Sc4P3Bi in Pm-3m, on the lattice of Y4P3Bi | SOGGA11 | longitudinal sound velocity vl (polycrystalline): 4.577 km s⁻¹ | vt (polycrystal): 2.893 km s⁻¹ | Debye temperature from elastic constants: 321.7 K
CaRhN in #131 | r²SCAN-L | 193 nm refractive index: 1.523 | k (193 nm): 1.266
SnPdTe3Se in #156, +1.5% biaxial strain parallel to (0001) | r²SCAN+rVV10 | DOS near EF (about ±0.2 eV): 0.395 states/eV per atom
ordered Mg0.2Cd0.4Zn0.4O in #8 | PBEsol | electron band mass: 0.11 m_e
ordered PtGe0.5Sn0.5 in #59 | r²SCAN+SOC | DOS near EF (about ±0.4 eV): 0.377 states/eV per atom
AlB2N3 in #186 | sX-LDA | theoretical smallest valence-to-conduction band gap at the same k-point: 6.362 eV | median photon energy hν for optical transitions: 11.80 eV
Sn3S4Te2 in #156 | MS2 | DOS near EF (about ±0.2 eV): 0.238 states/eV per atom
BiTaO4 in I41/amd | HSE06 | average volume per atom: 15.7 Å³ per atom; vs expt.: BiTaO4 (Pnna): volume 13.72 Å³/atom (diffraction)
LaZnGe in #194 | OFR2 | E_form: -0.78 eV atom⁻¹
RuAl2 in #139, -2% [110] uniaxial strain | r²SCAN | average volume per atom: 13.6 Å³ per atom
CaFe2BiO6 in #146, FM state | HSE06 | total magnetic moment per atom: 0.90 Bohr magnetons per atom
Mn5In in Cmmm, -2% uniaxial strain along [010] | PBEsol | longest Mn–X distance (X = first-shell neighbor): 2.726 Å | mean lateral strain ε_lat: 0.711 %
Hf2AlC MAX phase in P63/mmc | HSE06 | E_form: -0.79 eV atom⁻¹
GeGaBiSe in #156 | rev-vdW-DF2 | lowest q = 0 optical phonon frequency ν_opt (minus sign if imaginary): 43.77 cm⁻¹
AgAu3Al4O8 in #44 | PBEsol | average volume per atom: 11.0 Å³ per atom
Fe2Rh5Pt in #139, +1.5% biaxial strain parallel to (001) | r²SCAN | DOS near EF (about ±0.2 eV): 0.755 states/eV per atom | spin polarization P close to the Fermi level: -5.05 % | largest on-site spin moment: 3.373 Bohr magnetons | strain energy: 5.471 meV/atom | mean in-plane stress σ∥ (positive = tensile): 4.306 GPa
CrNiF6 in #148, -2% biaxial strain parallel to (0001) | PET-OMat-S (machine-learned potential) | average volume per atom: 12.3 Å³ per atom
C10Br8 in #14 | r²SCAN+D3(BJ)-ATM | lowest q = 0 optical phonon frequency ν_opt (minus sign if imaginary): 16.60 cm⁻¹ | average ε∞: 3.521 | long-wavelength index of refraction (isotropic average): 1.876
Mo3Rh in #223, +1.5% biaxial strain parallel to (110) | BEEF-vdW | average volume per atom: 15.8 Å³ per atom
TiCoC2 in #129 | MACE-MPA-0 (machine-learned potential) (remark: without LO-TO splitting) | highest phonon wavenumber at q = 0 (without LO–TO splitting): 1163 cm⁻¹
cubic BaTiO3 in Pm-3m | PBEsol | E_form: -3.22 eV atom⁻¹; vs expt.: BaTiO3 (P4mm): formation enthalpy -1653 kJ/mol (298 K)
MgSiO3 post-perovskite in Cmcm, -1.2% uniaxial strain along [100] | HSE06 | average volume per atom: 8.0 Å³ per atom; vs expt.: unstrained MgSiO3 (Pbca): volume 10.41 Å³/atom (diffraction)
Hg4STe3 in P3m1 | GAM | lowest q = 0 optical phonon frequency ν_opt (minus sign if imaginary): 14.56 cm⁻¹
Fe2As2O7 in #14, cell parameters taken from Fe2P2O7 | PBEsol+DMFT | largest paramagnetic-state d-shell local moment at long times: 3.834 Bohr magnetons | instantaneous d-shell moment (maximum over sites): 3.858 Bohr magnetons